Pb4S3Se in P4/mmm, on the lattice of Ca4S3Se by HSE06 -> calculated band gap 0.16 eV
Y2ZnAl in Amm2 by LDA -> calculated band gap 0.00 eV
Sr2TiPbO6 in Fm-3m, on the lattice of Ba2TiPbO6 by rSCAN -> calculated band gap 1.88 eV
TiTa2W in P4/mmm, on the lattice of TiTa2Cr by r2SCAN -> calculated band gap 0.00 eV
Sr2SnO2SeS in Cm by SCAN0 -> calculated band gap 4.07 eV
Cu2As in Fm-3m, on the lattice of Rh2As by MS1 -> calculated band gap 0.00 eV
defect chalcopyrite magnesium gallium selenide, on the lattice of MgAl2Se4 by vdW-DF3-opt2 -> calculated band gap 1.74 eV [measured: unstrained MgGa2Se4 (defect chalcopyrite-like, tetragonal, I-4): band gap = 2.96 eV (powder, 300 K, UV-Vis-NIR diffuse reflectance)]
Ga2AsN in Cm by rev-vdW-DF2 -> calculated band gap 0.28 eV
TiSiTa2C4 in P2/m, on the lattice of TiAlTa2C4 by HSEsol -> calculated band gap 0.00 eV
KLaIn2I5Cl in P1 by TASK -> calculated band gap 3.39 eV
NaLiCdO2 in C2/m by HSEsol -> calculated band gap 2.45 eV
tin monosulfide in P3m1, -0.75% biaxial strain in the (0001) plane by HSE06 -> calculated band gap 0.68 eV [measured: unstrained SnS (α, herzenbergite): band gap = 1.1 eV (bulk)]